* Al3PSb2 (I-4m2, no. 119), +1% biaxial strain in the (110) plane: PBEsol energy relative to the unstrained cell 1.423 meV/atom, mean in-plane stress, positive in tension 0.890 GPa
* MgHgTe2 (P3m1, no. 156): PBEsol volume 34.0 Å³/atom
* Hf2RuRh (Fm-3m, no. 225): PET-OMAD-S (machine-learned potential) longitudinal speed of sound in a polycrystal 4.277 km/s, transverse speed of sound in a polycrystal 1.892 km/s, elastic Debye temperature 248.6 K
* Ba4MgSn (P4/mmm, no. 123): r2SCAN density of states within about 0.2 eV of the Fermi level 0.722 states/eV per atom
* WFe4 (Fmmm, no. 69): HSE06 magnetic moment 2.09 μB/atom
* Hf2PbGeO8 (Cmm2, no. 35): TASK hole mass (harmonic mean over directions) 1.915 m_e
* SnSe2 (tin(IV) selenide) (R-3m, no. 166): optB88-vdW lowest optical phonon at the zone centre (negative if imaginary) 96.21 cm⁻¹
* Ba3SrAg4Se6 (Cm, no. 8), -1.5% biaxial strain in the (100) plane: PET-OMat-S (machine-learned potential) lowest optical phonon at the zone centre (negative if imaginary) 36.47 cm⁻¹
* HfZrO4 (HZO) (P-4m2, no. 115), at 2.5 GPa: PBEsol long-wavelength refractive index (mean over directions) 2.319, birefringence (extraordinary less ordinary index) -0.106
* AgAlO2 (silver aluminum oxide) (P6_3/mmc, no. 194), +1% uniaxial strain along [0001]: PBEsol+D3(BJ) static dielectric constant 10.9
* CsInSe2 (I-4m2): r2SCAN lowest optical phonon at the zone centre (negative if imaginary) 55.02 cm⁻¹
* YSc2Ga2N5 (I4/mmm): PBEsol volume 11.4 Å³/atom
* CaTiIr (P4/nmm, no. 129): HSE06 density of states within about 0.2 eV of the Fermi level 0.895 states/eV per atom
* Cs3AuI2 (I4/mmm, no. 139): PET-MAD-S 1.6 (machine-learned potential) lowest optical phonon at the zone centre (negative if imaginary) 16.38 cm⁻¹
* NbSn2S2Se4 (P3m1): r²SCAN+rVV10 (remark: without LO-TO splitting) highest zone-center phonon 351 cm-1
* RuPt2Al4 (R-3m), +2% uniaxial strain along [0001], other dimensions held: LDA computed band gap 0.00 eV
* Pt2AgGa (I4/mmm, no. 139): r²SCAN-L density of states within about 0.2 eV of the Fermi level 0.261 states/eV per atom, mean Fermi velocity 9.999 10⁵ m/s
* L21 Co2FeSi, -3.6% uniaxial strain along [001], other dimensions held: HSEsol magnetic moment 1.50 μB/atom [measured: unstrained Co2FeSi (L2_1 Heusler, Fm-3m): saturation moment per atom = 1.492 μB (5 K, SQUID magnetometry)]
* Au2TeSe (Cmc2_1, no. 36): PET-MAD-S 1.6 (machine-learned potential) bulk modulus 32 GPa
* BaInN (P4/nmm, no. 129): PET-MAD-S 1.6 (machine-learned potential) volume 23.9 Å³/atom
* BaSrF2 (R-3m, no. 166), +1.5% biaxial strain in the (0001) plane: r²SCAN-L (remark: doubtful) mean Fermi velocity 2.633 10⁵ m/s
* Al2Cl2IBr3 (P1, no. 1): vdW-DF3-opt1 formation energy -1.44 eV/atom
* InGaS2 (Pmn2_1, no. 31), -1.6% uniaxial strain along [010]: r2SCAN energy relative to the unstrained cell 1.649 meV/atom, uniaxial stress, positive in tension -1.381 GPa
* Ag4SiGeS6 (Cm, no. 8): PBEsol density of states within about 0.4 eV of the Fermi level 0.115 states/eV per atom